1. CdZnV4O12 (cadmium zinc vanadium oxide) in P-1: HSE theoretical electronic band gap 3.72 eV
2. Na2ZrF6 in P-31m: r²SCAN ion-clamped dielectric constant 2.03, frequency of the lowest-lying optical mode 85 cm⁻¹, maximum phonon frequency ω_max at Γ (with NAC) 596 cm⁻¹, Pekar factor 1/ε_∞ − 1/ε_0 0.321
3. Hf2NS in P63/mmc: r²SCAN average volume per atom 14.4 Å³ per atom
4. GaSn2Br5 (gallium tin bromide) in P21/c: r2SCAN+rVV10 with independent particles and HSE06's gap, at 589 nm double refraction at 589 nm (if that is longer than the direct-gap wavelength) 0.094, index of refraction at λ = 589 nm (if hν is below the direct bandgap) 2.48
5. YbAg2Si2 (ytterbium silver silicide) in I4/mmm: GGA-PBEsol direction-averaged CLTE (PBEsol, full QHA, T = 300 K) 15.3 ppm/°C, PBEsol thermal expansion mode cancellation ratio −α_neg/α_pos at 300 K 0.0 %
6. K2NiF4-type PbBa2O4, temperature: 300, carriers: electrons, doping: 19: r²SCAN second-best-axis μ_n at 300 K computed with AMSET 30 cm² V⁻¹ s⁻¹, relative contribution of polar optical phonons to electron scattering in the pure crystal at 300 K 99 %, electron mobility at n = 10¹⁹ cm⁻³ and 300 K (AMSET) 54 cm² V⁻¹ s⁻¹, AMSET n-type conductivity at 300 K for n = 10¹⁹ cm⁻³ 87 S/cm, maximum figure of merit zT under electron doping at 300 K using an assumed lattice thermal conductivity 0.09, deformation potential constant E_1 for electrons 3.4 eV
7. OsBe2Si (osmium beryllium silicide) in F-43m: HSE mass per unit volume 9.05 g/cc
8. MoO3 (molybdenum oxide) in P31m: r2SCAN, harmonic softest optical mode frequency at the Γ point (r2SCAN, negative for an unstable mode) 121 cm⁻¹, r2SCAN frequency of the highest-lying Γ phonon before the LO-TO correction 962 cm⁻¹, lowest wavenumber of the cell-doubling phonons calculated with r2SCAN (negative if imaginary) -37 cm⁻¹, softest unstable phonon frequency calculated with the r2SCAN functional (negative, or 0 if there is none) -37 cm⁻¹, highest r2SCAN phonon frequency 1020 cm⁻¹ [measured: MoO3 (Pnma): highest zone-centre phonon 1004 cm⁻¹ (298 K, b_u Mo-O stretch, infrared)]
9. Ca2YbIn2H2 (calcium ytterbium indium hydride) in I4/mmm: GGA-PBEsol phonon contribution to the resistivity at T = 300 K along the best-conducting axis 21.61 μΩ·cm, resistivity anisotropy ρ_max/ρ_min 4.44, phonon-limited electrical resistivity at 77 K from the Ziman formula 6.62 μΩ·cm, temperature coefficient of the phonon-limited resistivity at 300 K 0.34 % per K
10. Pb3Zn4S4 in P3m1, wavelength: 555, thickness: 200: GGA-PBEsol b* component in CIE L*a*b* color space 3, chroma in the L*a*b* color space 3, solar absorptance of a flat surface 48 %, luminous transmittance in daylight (200 nm film) 0.0 %, width of the spectral range with hyperbolic behavior 0.23 eV, polarization contrast in reflectance at 555 nm 18 points
11. RbTlI2 (rubidium thallium iodide) in P4/mmm: r2SCAN+rVV10 formation enthalpy -1.21 eV atom⁻¹
12. ferroelectric TaLiO3: r²SCAN net magnetic moment μ 0.00 Bohr magnetons per atom
13. CdNO3Br in Pc: r2SCAN+rVV10 net magnetic moment μ 0.00 Bohr magnetons per atom
14. LiInH4 (lithium indium hydride) in I41/a: HSE theoretical electronic band gap 3.92 eV
15. graphite (C) in P63/mmc: r2SCAN+rVV10 average volume per atom 8.7 Å³ per atom [measured: volume 8.82 Å³/atom (diffraction)]
16. BaCd2As2 (barium cadmium arsenide) in I4/mmm: r²SCAN mass per unit volume 6.39 g/cc, energy relative to competing phases 65 meV per atom, cohesion energy 2.73 eV atom⁻¹
17. SrBi2O6 (strontium bismuth oxide) in P-31m: r²SCAN theoretical minimum direct energy gap 2.01 eV
18. Ti3GeC2 in P63/mmc: linear response in PBEsol electron-phonon interaction constant λ 0.24
19. ZrS2O8 in P-3m1: r²SCAN formation enthalpy -2.04 eV atom⁻¹ [measured: ZrS2O8 (Pnma): formation enthalpy -2217.1 kJ/mol (298 K)]
20. intermetallic Li2MgPb3 in P4/mmm, wavelength: 633, thickness: 10: GGA-PBEsol b* component in CIE L*a*b* color space 23, chroma in the L*a*b* color space 24, solar absorptance of a flat surface 13 %, luminous transmittance in daylight (10 nm film) 48 %, width of the spectral range with hyperbolic behavior 0.00 eV, polarization contrast in reflectance at 633 nm 1 points
21. BaYCuS3 in Cmcm: r²SCAN mass per unit volume 4.61 g/cc, energy relative to competing phases -72 meV per atom, cohesion energy 5.14 eV atom⁻¹
22. intermetallic LiRuGa2 in Fm-3m: r²SCAN mass per unit volume 7.61 g/cc, energy relative to competing phases 50 meV per atom, cohesion energy 3.74 eV atom⁻¹, DOS at the Fermi level 0.39 per eV per atom
23. ZrTiO4 (zirconium titanium oxide) in Pnc2: GGA-PBEsol mass per unit volume 5.01 g/cc [measured: ZrTiO4 (orthorhombic, Pbcn): density 5.15 g/cm³ (theoretical density from unit cell)]
24. Fe3GaC (iron gallium carbide) in R-3m: r²SCAN maximum magnetic moment on an individual atom 2.29 μ_B, J_s 0.00 T, magnitude of the spin polarisation P at the Fermi energy 0.0 %, energy advantage of parallel spin alignment over the best alternative arrangement -117 meV per magnetic atom